DFT results

| Formula | Symmetry | Case | Method | Remark | Calculated band gap [eV] | experiment |
|---|---|---|---|---|---|---|
| RuAs3 | P-1 | (001) surface, 11.6 Å film | HSE06 | - | 0.00 | - |
| Fr2Ni3Te4 | Fmmm | - | HSE06 | - | 1.46 | - |
| Nb6Mo | C2/m | (100) surface, 5.1 Å film | r2SCAN | - | 0.00 | - |
| tetragonal LaPd2GeSb | No. 129 | - | HSE06 | - | 0.00 | - |
| ZrFeSb | P63mc | (11-20) surface, 6.5 Å film | r2SCAN | - | 0.00 | - |
| tetragonal Y3Pd2Mg | No. 123 | - | PBEsol+DMFT | - | 0.00 | - |
| monoclinic AgH3NBr(010) surface | No. 11 | 11.8 Å film | HSE06 | - | 3.71 | - |
| trigonal Li2TiN2(11-20) surface | No. 164 | 9.1 Å film | r2SCAN | - | 1.74 | - |
| cubic MgO2(110) surface | - | 3.4 Å film | HSE06 | - | 5.05 | MgO2 (Pa-3): optical gap 4.41 eV (nanostructure, UV-Vis absorption) |
| monoclinic Fe8Al2Si(100) surface | No. 12 | 15.0 Å film | HISS | - | 0.00 | - |
| Ba2Pt3 | - | slab cut parallel to the (110) plane, about 7 Å thick, with Ag for the outermost Pt | HSE06 | - | 0.00 | - |
| orthorhombic CdHg2Te3(110) surface | No. 22 | 7.5 Å film | PBEsol | - | 0.00 | - |
| orthorhombic C2N2H5Cl | No. 36 | 2D form, 2 layers | GW (G0W0@r²SCAN) | doubtful: the result may have an error that comes from the set-up or the analysis | 8.91 | - |
| tetragonal CaPb4TeSe4 | No. 87 | - | r2SCAN | - | 1.33 | - |
| orthorhombic HfZrCuSi4 | No. 63 | - | HISS | - | 0.00 | - |
| cubic RhIn2(111) surface | No. 225 | 14.5 Å film | LDA | - | 0.00 | - |
| tetragonal Ca5Mg4Y(101) surface | No. 123 | 3.8 Å film | HSE12s | - | 0.00 | - |
| Hf4VN4 | I4/m | (110) surface, 14.6 Å film | r²SCAN+SOC | - | 0.00 | - |
| tetragonal Pt3AuZn4 | No. 123 | - | r²SCAN+SOC | - | 0.00 | - |
| Co3Si | - | slab cut parallel to the (100) plane, about 8 Å thick, with Ni for the outermost Co | HSE06 | - | 0.00 | - |
| tetragonal PdCu2(001) surface | No. 139 | 4.5 Å film | PBEsol | - | 0.00 | - |
| orthorhombic Na2AuCoO4(010) surface | No. 38 | 5.4 Å film | HSE06 | not the ground state | 2.29 | - |
| monoclinic Zr3C2O(010) surface | No. 12 | 4.9 Å film | HISS | - | 0.00 | - |
| orthorhombic MgPdGa(100) surface | No. 62 | 5.8 Å film | HSE06 | - | 0.00 | - |